Simulation summary

Within WC, NaCl-type lutetium monosulfide (+1.5% (001) biaxial strain, out-of-plane dimension fixed) is found to have a density of states within about 0.2 eV of the Fermi level of 0.410 states/eV per atom, a mean Fermi velocity of 9.470 10⁵ m/s, an energy relative to the unstrained cell of 8.072 meV/atom and a mean in-plane stress, positive in tension of 4.285 GPa. zinc-blende ZnS [F-43m] (at 2.5 GPa) was studied in rSCAN, where its mean electron mass equals 0.20 m_e. Measurements on ZnS (zincblende, F-43m) at ambient pressure find an electron mass of 0.34 m_e (average mass at zone centre). Within PBEsol, Zn$_2$SSe [P3m1, no. 156] (biaxially strained by +1.6% in the (0001) plane) is found to have a volume of 21 Å³/atom. Within PBEsol, CdCS$_3$ [R$\bar{3}$c, no. 167] is found to have an elastic constant C13 of 40.68 GPa, an elastic constant C33 of 53.97 GPa, an elastic constant C44 of 15.56 GPa, a Poisson's ratio (Hill average) of 0.346, a longitudinal speed of sound in a polycrystal of 4.611 km/s and a transverse speed of sound in a polycrystal of 2.240 km/s. zircon-type ScPO4 [I41/amd] was studied in PET-OMAD-S (machine-learned potential), where its volume equals 10 Å³/atom. Experiment gives it a volume of 10.43 Å³/atom (diffraction). sinoite (disilicon dinitride oxide) was studied in PET-OMat-S (machine-learned potential), where its mean lattice thermal conductivity at 300 K equals 70.66 W/(m K) and its mean lattice thermal conductivity at 300 K with a single isotope of each element equals 71.72 W/(m K). L12 TiRh$_3$ was studied in PET-OMat-S (machine-learned potential) (remark: without LO-TO splitting), where its top optical phonon equals 212 cm-1. Within PBEsol, HfTa$_3$B$_8$ [P6/mmm, no. 191] is found to have a volume of 9 Å³/atom. Within LDA, NaInO$_2$ (sodium indate) [R$\bar{3}$m, no. 166] (+1% uniaxial deformation along [0001]) is found to have a calculated band gap of 1.9 eV. In the lab, unstrained NaInO2 (rhombohedral delafossite, R-3m) shows a band gap of 3.9 eV (powder, diffuse reflectance spectroscopy). Within PBEsol, GaBAs$_2$ [P$\bar{4}$m2, no. 115] (remark: doubtful) is found to have a static permittivity of 14. Within r2SCAN, WNb$_2$CN$_2$ [P$\bar{6}$m2, no. 187] is found to have a resistivity times mean free path, ρλ (in the basal plane) of 23.20 10⁻¹⁶ Ω m², a resistivity times mean free path, ρλ (along c) of 267.4 10⁻¹⁶ Ω m², a Poisson's ratio (Hill average) of 0.247, a longitudinal speed of sound in a polycrystal of 7.506 km/s, a transverse speed of sound in a polycrystal of 4.350 km/s and an elastic Debye temperature of 649.7 K. rock-salt barium telluride (+2% (110) biaxial strain, out-of-plane dimension fixed) was studied in PBEsol, where its mean distance to the nearest neighbour equals 3.509 Å, its shortest distance from Te to its first shell of neighbours equals 3.509 Å and its longest distance from Te to its first shell of neighbours equals 3.544 Å.